According to TASK, CdGa4P4Se (R3m) has a calculated E_gap of 2.22 eV.

At the DFT-r2SCAN level, Co2B (I4/mcm, tetragonal) shows a mean atomic volume of 8.6 Å^3/atom. In the lab, Co2B (I4/mcm) shows a volume of 8.85 Å³/atom (diffraction).

At the DFT-PBEsol level, KLiSe6At2 (R3) shows an orientationally averaged effective hole mass (harmonic average) of 0.496 m_e.

According to SG4, pyrite-type PbO2 has a lowest optical phonon frequency at Γ (imaginary shown as negative) of -43.48 cm⁻¹.

At the DFT-HSE06 level, ordered Cd0.6Zn0.4Te (I-4m2, tetragonal) shows a formation energy per atom of -0.60 eV/atom.

According to DFT-HSE06, Sr2CP2BrI (Cm, monoclinic) has a calculated E_gap of 2.12 eV.

According to PET-OMat-S (machine-learned potential), SnScAl2 (P4/mmm, tetragonal) has a B0 of 72 GPa.

At the DFT-PBEsol level, InZr3Hf2 (P4/mmm, tetragonal) (remark: without LO-TO splitting) shows a highest phonon wavenumber at q = 0 (without LO–TO splitting) of 173 cm⁻¹.

At the r2SCAN+D3(BJ) level, Cu2TeI5Br (P1) shows an effective mass of electrons of 0.52 m_e.

At the DFT-PBEsol level, Cd2SrGe2 (I4/mmm, tetragonal) shows a N(E) within ~0.2 eV of EF of 0.411 states/eV per atom, a Drude ħω_p (rms average over x, y and z) of 4.508 eV, a free-carrier plasma energy in the ab plane of 3.979 eV, a Drude ħω_p (c-axis component) of 5.413 eV, a product of resistivity and electron mean free path, averaged over directions of 16.67 10⁻¹⁶ Ω m² and a basal-plane resistivity scaling figure of merit (ρ0λ) of 22.65 10⁻¹⁶ Ω m².

At the LAK level, RuV2Ti (F-43m, cubic) (at 9 GPa) shows a N(E) within ~0.2 eV of EF of 1.169 states/eV per atom and an average electron speed at the Fermi level of 3.614 10⁵ m/s.

At the Stillinger-Weber (force field) level, ordered Cd0.5Hg0.5Se0.5Te0.5 (R3m, rhombohedral) (+3% biaxial strain in the (0001) plane, other dimensions held) shows an E(ε) − E(0) of 18.17 meV atom⁻¹ and a ⟨σ∥⟩ (tension positive) of 2.988 GPa.

According to DFT-r2SCAN, Ba3CoO6 (C2/m) (on the lattice of Ba3IrO6) has a net magnetic moment μ of 0.30 μB per atom.

At the DFT (LDA) level, ordered K0.5Rb0.5AlS2 (Pm, monoclinic) (remark: doubtful) shows an orientationally averaged effective hole mass (harmonic average) of 2.138 m_e.

At the DFT-HSE06 level, ordered Hg0.4Zn0.6S (R3m, rhombohedral) (+2% uniaxial strain along [11-20]) (remark: without LO-TO splitting) shows a highest phonon wavenumber at q = 0 (without LO–TO splitting) of 332 cm⁻¹.

At the DFT-HSE06 level, Cs3RbS2 (P-4m2) (at 0.5 GPa) shows a calculated direct band gap of 2.913 eV.